Calculations on Cd2CaBaO4 in P4/mmm, no. 123 with SevenNet-0 (machine-learned potential) (remark: without LO-TO splitting) yield an ω_max(Γ) of 514 cm⁻¹.
Calculations on rock salt caesium chloride in Fm-3m, no. 225 (under an applied pressure of 4 GPa) with PET-MAD-S 1.6+D3(BJ) (machine-learned potential) (remark: without LO-TO splitting) yield an ω_max(Γ) of 155 cm⁻¹. Measurements on CsCl (Pm-3m) find a highest zone-centre phonon of 101 cm⁻¹ (film, far-infrared transmission).
With PBEsol, we obtain for AlInO3 in R3c, no. 161 (remark: without LO-TO splitting) an ω_max(Γ) of 676 cm⁻¹.
Calculations on Zr3Si3N8 in R3, no. 146 with PET-OMat-S (machine-learned potential) (remark: without LO-TO splitting) yield an ω_max(Γ) of 889 cm⁻¹.
With Buckingham (force field), we obtain for anatase (titania) (-1% equibiaxial strain in (100)) (remark: without LO-TO splitting) an ω_max(Γ) of 873 cm⁻¹. In the lab, unstrained TiO2 (anatase, I41/amd) shows a highest zone-centre phonon of 639 cm⁻¹ (powder, Raman).
Calculations on iron palladium (FePd) in P-6m2, no. 187 with PBEsol (remark: without LO-TO splitting) yield an ω_max(Γ) of 239 cm⁻¹.
Calculations on KI in P63/mmc (at 1 GPa) with PBE (remark: without LO-TO splitting) yield an ω_max(Γ) of 146 cm⁻¹. Measurements on KI (Fm-3m) find a highest zone-centre phonon of 101 cm⁻¹ (film, far-infrared transmission).
Calculations on hafnium orthosilicate (HfSiO4) in C2/m, no. 12 with PET-OMat-S (machine-learned potential) (remark: without LO-TO splitting) yield an ω_max(Γ) of 823 cm⁻¹. As measured, HfSiO4 (I41/amd) has a highest zone-centre phonon of 1022 cm⁻¹ (powder, Raman spectroscopy).
Calculations on Na4SSe in P4/mmm, no. 123 (+2% biaxial strain in (001), no Poisson relaxation) with r²SCAN+D3(BJ) (remark: without LO-TO splitting) yield an ω_max(Γ) of 244 cm⁻¹.
Calculations on AsGa2Al5N8 in P-42m, no. 111 with PET-MAD-S 1.6 (machine-learned potential) (remark: without LO-TO splitting) yield an ω_max(Γ) of 763 cm⁻¹.
With PBEsol, we obtain for ZrLaKO4 in P4/nmm, no. 129 (keeping the KLaTiO4 lattice) (remark: without LO-TO splitting) an ω_max(Γ) of 818 cm⁻¹.
With PBEsol, we obtain for LuLaF6 in P2/m, no. 10 (keeping the YLuF6 lattice) (remark: without LO-TO splitting) an ω_max(Γ) of 574 cm⁻¹.
With PBE, we obtain for Al2InPAs2 in Imm2, no. 44 (keeping the GaAl2PAs2 lattice) (remark: without LO-TO splitting) an ω_max(Γ) of 458 cm⁻¹.
Calculations on LaCsCl4 in R-3m, no. 166 (under an applied pressure of 6 GPa) with PBEsol (remark: without LO-TO splitting) yield an ω_max(Γ) of 279 cm⁻¹.
With PBE, we obtain for La2SSe2 in P-6m2, no. 187 (remark: without LO-TO splitting) an ω_max(Γ) of 303 cm⁻¹.
Calculations on GeSi7 in Amm2 (+1% uniaxial strain along [001], other dimensions held) with CHGNet 0.3.0 (machine-learned potential) (remark: without LO-TO splitting) yield an ω_max(Γ) of 378 cm⁻¹.
Calculations on MnMoWB2 in Cmmm, no. 65 with SevenNet-l3i5 (machine-learned potential) (remark: without LO-TO splitting) yield an ω_max(Γ) of 568 cm⁻¹.
Calculations on ZnMgCa2N2I2 in Cmm2, no. 35 with PET-OMat-S (machine-learned potential) (remark: without LO-TO splitting) yield an ω_max(Γ) of 544 cm⁻¹.
Calculations on fluorite-type cobalt disilicide in Fm-3m, no. 225 (shear strain of +1.5% between the [001] and [110] directions) with PBE (remark: without LO-TO splitting) yield an ω_max(Γ) of 334 cm⁻¹.
With PET-OMat-S (machine-learned potential), we obtain for an ultrathin sheet of Ge2SSe (biaxially strained in plane by +1%) (remark: doubtful: it relaxed to a cell whose proportions differ from the given one's by over 8%; without LO-TO splitting) an ω_max(Γ) of 303 cm⁻¹.
With GFN1-xTB (tight binding), we obtain for SiSn in P63mc (remark: without LO-TO splitting) an ω_max(Γ) of 361 cm⁻¹.
Calculations on nickel thiophosphate (NiPS3) in C2/m, no. 12 (+1.5% equibiaxial strain in (001)) with rVV10 (remark: without LO-TO splitting) yield an ω_max(Γ) of 521 cm⁻¹. Measurements on unstrained NiPS3 (monoclinic layered, C2/m) find a highest zone-centre phonon of 588.4 cm⁻¹ (single crystal, 300 K, Raman).
Calculations on dicopper oxide (Cu2O) in Pn-3m, no. 224 with PBE+U (remark: without LO-TO splitting) yield an ω_max(Γ) of 589 cm⁻¹. In experiments on it, the highest zone-centre phonon is 605 cm⁻¹ (cuprite, single crystal, infrared reflectance with Kramers-Kronig transformation).
Calculations on AlGaInN3 in P3m1, no. 156 with PBEsol (remark: without LO-TO splitting) yield an ω_max(Γ) of 757 cm⁻¹.